Formula, Symmetry, System, Functional, Calculated band gap [eV], experiment
Al2CS, P3m1, -2.4% biaxial strain in the (11-20) plane, HSE06 hybrid DFT, 2.31, -
S6Sn2Ti, P-3m1, -, PBE+rVV10L, 0.52, -
ilmenite LN, -, -, DFT (PBE), 3.95, "LiNbO3 (R3c): optical gap 3.9 eV (single crystal, 298 K, approximate, absorption edge near 320 nm, undoped, unreduced)"
Ag5Cl2PS4, Amm2, -, PBE0@PBE, 3.34, "optical gap 2.71 eV (at room temperature, by diffuse reflectance)"